First-principles data

Experiment gives unstrained C (Fd-3m) a volume of 5.67 Å³/atom (313 K, diffraction). With rev-vdW-DF2, we obtain for C (R3̄m) (-2.4% (0001) biaxial strain) a volume of 8.4 Å³/atom.